In2AlAs3 in C2221 by DFT (PBEsol) → atomic volume 26.2 Å^3/atom
ZrNi2Si2 in #139, at 5 GPa by DFT (PBEsol) → atomic volume 13.1 Å^3/atom; vs expt.: ZrNi2Si2 (I4/mmm) at ambient pressure: volume = 13.61 Å³/atom (diffraction)
Cu4Si in #87, +1.5% uniaxial strain along [001] by optB88-vdW → atomic volume 12.2 Å^3/atom
LiCd2GaS4 in #121 by PET-OMat-S (machine-learned potential) → second-order elastic constant C44 28.29 GPa, VRH Poisson's ratio 0.314, vL (polycrystal) 4.366 km/s, vt (polycrystal) 2.272 km/s, ΘD (elastic) 265.0 K
MgTiRuIr in #216, +2% biaxial strain in the (111) plane, other dimensions held by HSE06 hybrid DFT → N(E) within ~0.2 eV of EF 0.496 states/eV per atom, ⟨vF⟩ 6.032 10⁵ m/s, strain energy per atom 16.09 meV per atom, half-trace of the in-plane stress tensor (compression negative) 8.481 GPa
YVO4 in I41/amd, -4.5% biaxial strain in the (001) plane by DFT (PBEsol) → atomic volume 12.4 Å^3/atom; vs expt.: unstrained YVO4 (I41/amd): volume = 13.28 Å³/atom (diffraction)
BaCdMgTe3 in #63 by DFT (PBEsol) → formation enthalpy -0.93 eV per atom
SrLaZnNbO6 in #1, on the lattice of BaLaZnNbO6 by DFT (PBEsol) → average nearest-neighbor distance 2.087 Å, average distance from the Sr site to its 12 nearest neighbors 2.868 Å
In3Al2P2As3 in #160, -1% biaxial strain in the (0001) plane by HSE06 hybrid DFT → strain along the (0001) plane normal 0.549 %
HfTiAg in P4/nmm by DFT (PBEsol) → N(E) within ~0.2 eV of EF 0.690 states/eV per atom, GH 53.86 GPa, Hill-averaged Young's modulus 141.4 GPa, second-order elastic constant C11 162.9 GPa, second-order elastic constant C12 113.3 GPa, second-order elastic constant C13 92.69 GPa
Ti3RuAl2 in #123 by HSE06 hybrid DFT → formation enthalpy -0.50 eV per atom
InGa5B2N8 in #160 by r2SCAN meta-GGA → lowest q = 0 optical phonon frequency ν_opt (minus sign if imaginary) 45.51 cm-1
PbSnSeTe in #11 by HSE06 hybrid DFT → formation enthalpy -0.43 eV per atom
HfTiNb8 in Cmmm by r2SCAN meta-GGA → computed band gap Eg 0.00 eV
SrCa5O6 in #12, -1.5% biaxial strain in the (001) plane by HISS → computed Eg^dir 6.313 eV
Ba2V3O9 in P21, +1% biaxial strain in the (001) plane by r2SCAN meta-GGA → magnetization M 0.07 Bohr magnetons per atom
ZnHgGe2O6 in #146 by r2SCAN meta-GGA → direction-averaged hole mass mh (harmonic mean) 1.520 m0
Ni4MgIn5Sn2 in #111 by DFT (PBEsol) → N(E) within ~0.4 eV of EF 0.440 states/eV per atom, GH 39.15 GPa, Hill-averaged Young's modulus 102.7 GPa, max. Γ phonon freq. (computed cell) 235.3 cm-1, ΔH_mix relative to Ni4Mg3In5 (P-43m) and Ni4In5Sn3 (P-43m) -4.348 meV per atom, VRH Poisson's ratio 0.312
Ta2AuAl in #123 by HSEsol → N(E) within ~0.2 eV of EF 0.435 states/eV per atom, ⟨vF⟩ 4.794 10⁵ m/s, GH 84.61 GPa, Hill-averaged Young's modulus 222.2 GPa, second-order elastic constant C11 370.4 GPa, second-order elastic constant C12 88.19 GPa
Ra3Sr3S5O in Cm by DFT (PBEsol) → vL (polycrystal) 3.356 km/s, vt (polycrystal) 1.994 km/s, ΘD (elastic) 215.0 K
TiNbAl4 in #216 by HSE06 hybrid DFT → N(E) within ~0.2 eV of EF 0.338 states/eV per atom
Ta3AlB8 in #191 by r2SCAN meta-GGA (remark: without LO-TO splitting) → highest Γ-point phonon frequency 892 cm-1
CuV2O6 in #2 by HSE06 hybrid DFT → largest atomic spin magnetic moment 0.707 μ_B; vs expt.: ordered moment = 0.7 μB (triclinic, for Cu, 0 K, powder neutron diffraction with NMR extrapolation)
NbAu2 in #139 by r2SCAN+rVV10 → atomic volume 17.3 Å^3/atom; vs expt.: NbAu2 (P6/mmm): volume = 16.89 Å³/atom (diffraction)